* YSiI(0001) surface (P-3m1): r²SCAN+rVV10 surface energy σ 0.12 J m⁻²
* Ta5B6 (Cmmm): r2SCAN meta-GGA mass density 13.76 g/cc, energy relative to competing phases -1 meV/atom, E_coh per atom 7.84 eV per atom, electronic density of states at the Fermi level N(EF) 0.23 per eV per atom
* L12 Cu3Ag (Pm-3m), temperature: 1600: PET-MAD, by classical dynamics at 300 K linear expansion coefficient α at 300 K from uMLIP molecular dynamics 20.1 ×10⁻⁶ K⁻¹
* 211 MAX phase V2AlC(10-10) surface: r2SCAN meta-GGA (remark: on (10−10), next to V) Ea(NH3(g) dissociative adsorption, r2SCAN) 0.08 eV, kinetic barrier to dissociation of surface-bound NH3 with the r2SCAN meta-GGA 1.10 eV, NH3 dissociation TS energy (r2SCAN) 0.082 eV
* Li2MgPb (Fm-3m): r²SCAN+rVV10 net spin moment 0.00 μB per atom
* LiNiIrF6 (P4_2nm): r²SCAN+U elastic shear modulus 28 GPa, Young's modulus E 77 GPa
* Ti5Ga4(0001) surface (P6_3/mcm): r2SCAN meta-GGA surface energy σ 1.83 J m⁻²
* BaVTeO6 (P-31c): r2SCAN meta-GGA largest atom-resolved magnetic moment 0.77 Bohr magnetons, magnetization 0.00 T, energy of the lowest non-ferromagnetic order relative to the ferromagnetic state -10 meV per magnetic atom
* YMgNi2Ge2 (P-3m1): GGA-PBEsol mass density 6.51 g/cc, electronic density of states at the Fermi level N(EF) 0.53 per eV per atom
* Ga2AlAsTe3 (Cm): r2SCAN meta-GGA incompressibility 38 GPa
* BaNiO2 (Cmcm): r²SCAN+U mass density 6.03 g/cc, energy relative to competing phases 22 meV/atom
* Al2RuO6 (P42/mnm): r2SCAN meta-GGA largest atom-resolved magnetic moment 1.14 Bohr magnetons, magnetization 0.27 T, magnitude of the spin polarisation P at the Fermi energy 99 %, energy of the lowest non-ferromagnetic order relative to the ferromagnetic state 23 meV per magnetic atom
* Mo3Sb7(111) surface (Im-3m): r2SCAN meta-GGA work function Φ 4.50 eV
* CuZr4Te8 (F-43m): r2SCAN meta-GGA mass density 6.08 g/cc, energy relative to competing phases 35 meV/atom, E_coh per atom 4.40 eV per atom, electronic density of states at the Fermi level N(EF) 0.36 per eV per atom
* AgCdAlS3 (Cm): the study of doping limits (r²SCAN+rVV10, against HSE06's band edges) n-type Fermi-level limit below EC 0.59 eV, p-type doping limit relative to the valence band maximum 0.26 eV
* HfTaCO (Pnma), no spin: r2SCAN meta-GGA ΔEf -1.53 eV per atom
* Cu3AsSe3S (Cm): RPBE (remark: −0.85 eV and −1.16 eV on other faces) RPBE adsorption energy of H relative to that of OH -0.93 eV
* Y3O4Cl (Cmcm): PBEsol, at the ground state's structure estimated depth of the Ce³⁺ 5d level below the conduction band edge 0.17 eV
* Rh16Pt7Cu(20-3) surface (Cm): r2SCAN meta-GGA surface energy σ 2.46 J m⁻²
* Hf3TiN4 (R-3m), isolated Ge solute atom: r2SCAN meta-GGA Ge solution enthalpy 2.95 eV, ΔH_sol(Ge) at saturation 3.41 eV, Ge impurity relaxation volume Ω_rel 15.5 Å³
* Zr2CoCuSn2(100) surface (I-42d): r2SCAN meta-GGA (remark: on (100), with the saddle 0.07 eV below the gas) Ea(CH4(g) dissociative adsorption, r2SCAN) 0.00 eV
* Bi2Mo3O12 (P2_1/c), interstitial sodium: the study of a defect (r²SCAN, against HSE06's band edges, with one trapped carrier's self-interaction removed) ΔEf of the defect at midgap under optimal growth conditions for its formation -0.27 eV, midgap interstitial formation energy E_form relative to the elemental phase -3.65 eV
* Ca3AgV4(PO4)8 (C2/m): r²SCAN+U mass density 3.45 g/cc, energy relative to competing phases 19 meV/atom
* YZn2 (Fd-3m): r²SCAN+rVV10 ΔEf -0.39 eV per atom [measured: YZn2 (Imma): formation enthalpy -143.8 kJ/mol (powder, 298 K, zinc vapour pressure by dew point)]
* NiAs2O4(110) surface (P4_2/mbc): r²SCAN+U ΔE_ads(H2O) at a metal/metalloid cation site -0.62 eV, ΔE_ads(NH3) at a metal/metalloid cation site -0.83 eV, ΔΔE_ads(H2O − NH3) at a metal/metalloid ion site 0.21 eV
* Ca3Cu4(010) surface (Immm): r2SCAN meta-GGA surface energy σ 0.48 J m⁻²
* perovskite LaErO3: r2SCAN meta-GGA (remark: 4f moments left out) net spin moment 0.00 μB per atom
* CrB-type VB(111) surface (Cmcm): r²SCAN+rVV10 work function Φ 4.72 eV
* Na2ZnSnS4 (I-4): r²SCAN+rVV10 V/N 23.9 Å3/atom
* SrSc2O4 (Cmcm), neutral oxygen vacancy, O-rich: r2SCAN meta-GGA E_form 6.78 eV
* In2Mo3O12 (Pbcn), interstitial B: r2SCAN meta-GGA binding energy of an extra boron atom to the host lattice -0.76 eV, ΔV_rel(B_i) -11.3 Å³, M_tot(host cell + one B atom) − M_tot(host cell) 1 Bohr magnetons
* HfZr3C2 (P-3m1), no spin: r2SCAN meta-GGA ΔEf -0.70 eV per atom